Simulation summary

HSE06 run on HgPbF6 (R-3) finished: theoretical direct band gap = 2.932 eV
LDA run on CoI3 (R-3), at 6 GPa (remark: without LO-TO splitting) finished: ω_max(Γ) = 264 cm^-1
HSE06 run on YCrSi (P4/nmm) (remark: not the ground state; doubtful) finished: V/N = 18 Å³/atom
MS-B86bl run on MnFe2In (Fm-3m) (remark: not the ground state) finished: N(E) within ~0.2 eV of EF = 1.010 states/eV per atom, ⟨vF⟩ = 2.523 10⁵ m/s, spin polarization P close to the Fermi level = -46.39 %, largest on-site spin moment = 2.788 Bohr magnetons
BLYP run on CdZnSeTe (P3m1) finished: V/N = 31 Å³/atom
PET-MAD-S 1.6 (machine-learned potential) run on HfIr2Zn (P4/mmm) (remark: without LO-TO splitting) finished: ω_max(Γ) = 201 cm^-1
PET-OMAD-S (machine-learned potential) run on LaAl2SiSn (P3m1) (remark: without LO-TO splitting) finished: ω_max(Γ) = 341 cm^-1
PET-OMat-S+D3(BJ) (machine-learned potential) run on In3AlBi4 (P-43m) finished: longitudinal acoustic velocity (polycrystalline average) = 2.838 km/s, transverse sound velocity vt of the polycrystalline aggregate = 1.462 km/s, elastic-constant Debye temperature TD = 146.3 K
PET-MAD-S 1.6 (machine-learned potential) run on MgCd3Se2Te2 (Amm2) finished: bulk modulus = 42 GPa
MACE-MPA-0 (machine-learned potential) run on Li2BaSe2 (I4/mmm) finished: C44 = 17.65 GPa, VRH Poisson's ratio = 0.261, longitudinal acoustic velocity (polycrystalline average) = 4.019 km/s, transverse sound velocity vt of the polycrystalline aggregate = 2.285 km/s, elastic-constant Debye temperature TD = 264.1 K
LDA run on indium bismuthide (InBi) (P4/nmm), +2.4% biaxial strain in the (001) plane finished: lowest zone-center optical phonon frequency (negative if imaginary) = 37.87 cm^-1
HSE06 run on CsAgHfF6 (P312), +4.5% shear strain between [1-100] and [11-20] finished: theoretical direct band gap = 5.444 eV, E(ε) − E(0) = 0.799 meV per atom, shearing stress (τ) = 0.251 GPa
B3LYP run on Al3PAs2 (Imm2), +3% biaxial strain in the (001) plane, other dimensions held finished: theoretical direct band gap = 3.009 eV
AM05 run on CaLa2PtAl3Ge2 (Amm2) finished: V/N = 21 Å³/atom
GGA-PBEsol run on Sr3SiO (Imma) finished: V/N = 25 Å³/atom [expt.: Sr3SiO (Pnma): volume = 25.54 Å³/atom (diffraction)]
r²SCAN run on Na2ThBr2I4 (C2/m) finished: lowest zone-center optical phonon frequency (negative if imaginary) = 24.14 cm^-1, mean electronic dielectric constant ε∞ = 3.058, static refractive index n(0) averaged over directions = 1.749
SevenNet-0+D3(BJ) (machine-learned potential) run on LiAl2NbO6 (R3) finished: bulk modulus = 149 GPa
HSE06 run on chalcopyrite beryllium silicon nitride finished: V/N = 8 Å³/atom [expt.: BeSiN2 (Pna21): volume = 8.36 Å³/atom (diffraction)]
HISS run on Zn2ZrO4 (Imma) finished: theoretical bandgap = 4.8 eV
EAM (force field) run on Zr2TiAu (P4/mmm), +1.6% biaxial strain in the (100) plane finished: lowest zone-center optical phonon frequency (negative if imaginary) = 63.59 cm^-1
GGA-PBEsol run on Rh2AgCu3 (P4/mmm) (remark: without LO-TO splitting) finished: ω_max(Γ) = 257 cm^-1
rigid-ion Morse (force field) run on SrCu2O2 (I41/amd), -1.6% uniaxial strain along [110] (remark: doubtful: it relaxed to a cell whose proportions differ from the given one's by over 8%) finished: V/N = 14 Å³/atom
HSE06 run on SrCoO2 (P3121) finished: theoretical bandgap = 2.3 eV
N12 run on TiAlSi (P3212) finished: lowest zone-center optical phonon frequency (negative if imaginary) = 116.1 cm^-1